Computed values

When tetragonal GaYN$_2$ (space group P-4m2) is calculated with GW (G0W0@PBE), the computed band gap is 1.24 eV.

We ran LDA on Sc2GaN3 (space group Immm) (at 10 GPa) and found that its computed band gap is 0.73 eV.

We ran PBE on tetragonal SrMgO$_4$ (space group I422) and found that its computed band gap is 2.40 eV.

When trigonal Zn$_3$Cd$_3$Mg$_2$O$_8$ (space group P3m1) (-2.4% uniaxial strain parallel to [0001]) is calculated with PBEsol, the computed band gap is 0.29 eV.

When pyrite iridium ditelluride is calculated with HSE03, the computed band gap is 0.00 eV. Experimentally, IrTe2 (C2/m) has a band gap of 0 eV (a metal, no gap).

When orthorhombic caustic soda is calculated with PBEsol, the computed band gap is 2.96 eV.

We ran PBEsol on trigonal Ge$_2$SbGaTe$_5$ (space group P3m1) ((0001) plane strained biaxially by -3%) and found that its computed band gap is 0.00 eV.

We ran HSE06@PBE on cubic ordered Ge$_{2.5}$Si$_{0.5}$N$_4$ (space group F-43m) ((001) plane strained biaxially by -2%) and found that its computed band gap is 3.03 eV.